First-principles data

Hg3Zn2Se2Te3 [Cm], neutral Te vacancy (site 3 of 3), 30-atom cell by HSE06 hybrid DFT → calculated max. energy gap near EF 1.226 eV, calculated E_LUMO − E_HOMO 1.226 eV
Zn2Cd3MgO6 [Pm], indium substitutional on magnesium (In_Mg), site fraction 1/4 by HSE06 hybrid DFT → calculated max. energy gap near EF 1.372 eV, calculated E_LUMO − E_HOMO 0.000 eV
GaIn2Sb3 [P21], aluminum substitutional on gallium (Al_Ga), site fraction 1/4 by HSE06 hybrid DFT → calculated max. energy gap near EF 0.435 eV, calculated E_LUMO − E_HOMO 0.435 eV
ordered Cd0.75Hg0.25S0.75Se0.25 [Cm] by HSE06 hybrid DFT → calculated max. energy gap near EF 1.422 eV, calculated E_LUMO − E_HOMO 1.422 eV
ZrSrO3 [C2/m], neutral missing zirconium atom (V_Zr), supercell of 40 atoms by AM05 → calculated max. energy gap near EF 3.362 eV, calculated E_LUMO − E_HOMO 0.000 eV
PtHf3S4Se4 [Cm] by TASK → calculated max. energy gap near EF 1.339 eV, calculated E_LUMO − E_HOMO 1.339 eV
Al6GaPAs6 [R3m], neutral phosphorus-on-aluminum antisite defect (P_Al) (site 5 of 6), supercell of 42 atoms by HSE06 hybrid DFT → calculated max. energy gap near EF 0.841 eV, calculated E_LUMO − E_HOMO 0.528 eV
Rb2PdH6 [Fm-3m] by vdW-DF-cx → calculated max. energy gap near EF 3.723 eV, calculated E_LUMO − E_HOMO 3.723 eV
Ni2ScAsO6 [R3], cadmium substitutional on scandium (Cd_Sc), site fraction 1/4 by TASK (remark: doubtful: the moment doesn't fit the electron count, so bands are partly filled on this k-mesh) → calculated max. energy gap near EF 1.990 eV, calculated E_LUMO − E_HOMO 0.000 eV
InGa2P3 [R3], neutral In-on-Ga antisite (site 1 of 2), 24-atom cell by HSE06 hybrid DFT → calculated max. energy gap near EF 1.694 eV, calculated E_LUMO − E_HOMO 1.694 eV
CdAt3 [C2], neutral missing astatine atom (V_At) (site 1 of 4), supercell of 32 atoms by r2SCAN meta-GGA → calculated max. energy gap near EF 0.692 eV, calculated E_LUMO − E_HOMO 0.655 eV
Ga2ScYN4 [P2/m], neutral missing yttrium atom (V_Y), supercell of 32 atoms by HSE06 hybrid DFT → calculated max. energy gap near EF 1.735 eV, calculated E_LUMO − E_HOMO 0.000 eV, total spin magnetic moment of the cell 3 μB, largest single-site spin moment (m_max) 0.436 μB
BaBr2 [P31m] by vdW-DF-C09 → calculated max. energy gap near EF 4.017 eV, calculated E_LUMO − E_HOMO 4.017 eV
Sc4Al3N7 [Cm] by HSE06 hybrid DFT → calculated max. energy gap near EF 1.644 eV, calculated E_LUMO − E_HOMO 1.644 eV
tetragonal perovskite SnTiO3 [P4mm] by HSE06 hybrid DFT → calculated max. energy gap near EF 2.136 eV, calculated E_LUMO − E_HOMO 2.136 eV; vs experimental value: SnTiO3 (R-3): band gap = 1.82 eV (powder, diffuse reflectance)
TaVO4 [P2/c], neutral tantalum self-interstitial (Ta_i), supercell of 24 atoms by TPSSh (remark: doubtful) → calculated max. energy gap near EF 0.711 eV, calculated E_LUMO − E_HOMO 0.711 eV, total spin magnetic moment of the cell 7 μB, largest single-site spin moment (m_max) 2.402 μB
α-Al2O3 [R-3c], P substituting for Al, 1 in 16 by HSE06 hybrid DFT → calculated max. energy gap near EF 4.861 eV, calculated E_LUMO − E_HOMO 4.861 eV; vs experimental value: undoped Al2O3 (α, R-3c): band gap = 8.8 eV (300 K)
ordered W0.25Mo0.75Se2 [P-6m2] by GFN1-xTB (tight binding) (remark: doubtful: it relaxed to a cell whose proportions differ from the given one's by over 8%) → calculated max. energy gap near EF 0.977 eV, calculated E_LUMO − E_HOMO 0.977 eV
ordered Hf0.75Ti0.25Se2, neutral missing hafnium atom (V_Hf) (site 2 of 2) in a sheet, supercell of 36 atoms by HSE06 hybrid DFT → calculated max. energy gap near EF 0.740 eV
Sc2S3 [C2/c] by DD-RSH-CAM → calculated max. energy gap near EF 2.275 eV, calculated E_LUMO − E_HOMO 2.275 eV; vs experimental value: Sc2S3 (Fddd): band gap = 2.8 eV
Cd5MgS2Se4 [R3], neutral missing cadmium atom (V_Cd) (next to 4 Se), supercell of 24 atoms by r²SCAN+D3(BJ)-ATM → calculated max. energy gap near EF 1.342 eV, calculated E_LUMO − E_HOMO 0.000 eV
Cd3Zn5Te8 [Pmm2], Bi substituting for Te (site 5 of 6), 1 in 16 by DFT-LDA (remark: doubtful) → calculated max. energy gap near EF 0.357 eV
Zn2Cd3BeTe6 [P1] by HSE06 hybrid DFT → calculated max. energy gap near EF 1.972 eV, calculated E_LUMO − E_HOMO 1.972 eV
ordered Cd0.5Zn0.5Te [P1], magnesium substitutional on zinc (Mg_Zn) (site 3 of 4), site fraction 1/8 by DFT (PBEsol) → calculated max. energy gap near EF 0.926 eV, calculated E_LUMO − E_HOMO 0.926 eV